First-principles data

Q: What does r²SCAN give for Hf1 Nb1 O6 Pb2 [P4/mmm] (P4/mmm ordering, 33% unlike pairs)?
A: The cell volume per atom is 13.7 Å^3/atom.

Q: What does LDA give for B2 cobalt monoaluminide [Pm-3m] (+1% (001) biaxial strain) (remark: without LO-TO splitting)?
A: The highest optical phonon frequency at Γ is 340 cm-1.

Task: estimate the PBE+U result for Eu2Cu2Cd [P4/mbm].
Answer: net magnetization 2.91 μ_B/atom

Q: What does CHGNet 0.3.0 (machine-learned potential) give for Pt [Fm-3m]?
A: The cell volume per atom is 15.7 Å^3/atom.
Measurements on it find a volume of 15.08 Å³/atom (diffraction).

Q: What does SevenNet-0 (machine-learned potential) give for Al1 Cd1 In1 O4 [R3m]?
A: The bulk modulus is 146 GPa.

Q: What does EAM (force field) give for Al1 Cu4 Ni2 Pt1 [R-3m]?
A: The cell volume per atom is 12.3 Å^3/atom.

Q: What does PBE+D3(BJ) give for HfSnS4 [P3m1] (+2% biaxial strain in the (0001) plane)?
A: The strain component in the direction normal to (0001) is -1.226 %.

Task: estimate the GGA-PBE result for N4 Nb1 O4 Ta3 [Cm] (-3% (100) biaxial strain) (remark: doubtful).
Answer: me* 0.68 mₑ

Q: What does HSE03 give for Fe1 Mg1 O2 [R-3m]?
A: The max. atomic spin moment ms is 3.494 μ_B.

Q: What does GGA-PBEsol give for Co1 Fe3 Ni8 [Pmmm]?
A: The cell volume per atom is 10.6 Å^3/atom.

Q: What does PBE+D3(BJ)+SOC give for 1T-stannic sulfide (remark: doubtful: it includes the strain energy of another functional's geometry)?
A: The E − E(P63mc) is -1.07 meV per atom.

Task: estimate the GW (G₀W₀@PBE) result for Mo1 Se4 W1 [P-6m2].
Answer: calculated band gap 1.37 eV
Experiment gives Mo0.5W0.5Se2 (monolayer, P63/mmc) an optical gap of 1.57 eV (monolayer, 300 K, photoluminescence).